[PET-MAD-S 1.6 (machine-learned potential)] ScInAl2N4 (P2/m): bulk elastic modulus = 227 GPa
[GGA-PBEsol] WSeO6 (P4/mmm, no. 123): crystallographic density Dx = 5.689 g/cc, average nearest-neighbor distance ⟨dNN⟩ = 1.856 Å, lattice constant a = 3.758 Å, lattice constant c = 7.417 Å, mean Se-site bond distance (CN = 6) = 1.858 Å
[HSE06@PBE] cubic pyrochlore yttrium pyrogermanate, +1.2% [111] uniaxial strain: calculated lowest direct band-gap energy E_dir = 5.104 eV
[PET-OMat-S (machine-learned potential)] PdNi3Sn2Si2 (Pm, no. 6): lowest zone-center optical phonon frequency (negative if imaginary) = 74.32 cm⁻¹
[PET-OMat-S (machine-learned potential)] ε-iron monosilicide (P2_13, no. 198): V/N = 11 Å^3/atom
[r²SCAN] Si4CSn3 (Pm, no. 6), +3% [010] uniaxial strain: maximum first-shell bond length around tin = 2.759 Å, ⟨ε⊥⟩ = -0.874 %
[PET-OMat-S (machine-learned potential)] DyY (R-3m, no. 166): V/N = 32 Å^3/atom
[DFT-LDA] monoclinic GeP (C2/m): V/N = 19 Å^3/atom [lab value: volume = 20.75 Å³/atom (90 K, diffraction)]
[DFT-LDA] MgCdZn2O4 (Pmm2, no. 25): formation energy = -1.9 eV atom⁻¹
[GGA-PBEsol] KFe2As2 (I4/mmm, no. 139) (remark: doubtful: it includes the strain energy of another functional's geometry): formation energy = -0.3 eV atom⁻¹
[DFT-LDA] Zn6AlSn (R-3m, no. 166): electronic DOS in a window of about ±0.2 eV centered on the Fermi energy = 0.364 states/eV per atom
[r2SCAN+D3(BJ)] SbOBr3 (C2/m, no. 12) (remark: without LO-TO splitting): highest phonon wavenumber at q = 0 (without LO–TO splitting) = 766 cm⁻¹
[LDA (VWN)] ZrSc5N6 (C2/m, no. 12), using the ZrTi5N6 cell parameters (remark: doubtful): electronic DOS in a window of about ±0.4 eV centered on the Fermi energy = 0.110 states/eV per atom
[GGA-PBEsol] silicon carbide (P3m1, no. 156): calculated band gap Eg = 1.6 eV [lab value: SiC (4H, P63mc): band gap = 3.23 eV (300 K)]
[PBE+D3(BJ)] TaPt4S10 (C2/m, no. 12), -3% (100) biaxial strain: V/N = 18 Å^3/atom
[PET-OMAD-S (machine-learned potential)] wurtzite copper iodide (P6_3mc, no. 186): V/N = 26 Å^3/atom [lab value: volume = 28.51 Å³/atom (diffraction)]